Simulation summary

TiCo (Cmcm) by DFT (PBEsol) -> average DOS within approximately ±0.4 eV of the Fermi level 0.703 states/eV per atom, Hill-averaged shear modulus G_H 66.75 GPa, E_VRH 179.5 GPa, Poisson's ratio from the Hill-averaged bulk and shear moduli 0.344, isotropic aggregate V_P 6.371 km s⁻¹, transverse acoustic velocity v_T in polycrystalline form 3.105 km s⁻¹ [experimental value: TiCo (Pm-3m): shear modulus 54 GPa, Young's modulus 143 GPa]
TiRuAgAl (I-4m2) by rev-vdW-DF2 -> average DOS within approximately ±0.4 eV of the Fermi level 0.778 states/eV per atom
CoCuSnBi (P3m1), neutral Bi vacancy, 36-atom cell by DFT (PBEsol) -> average DOS within approximately ±0.4 eV of the Fermi level 0.681 states/eV per atom
Hf3Te (I-4) by r2SCAN meta-GGA -> average DOS within approximately ±0.4 eV of the Fermi level 0.603 states/eV per atom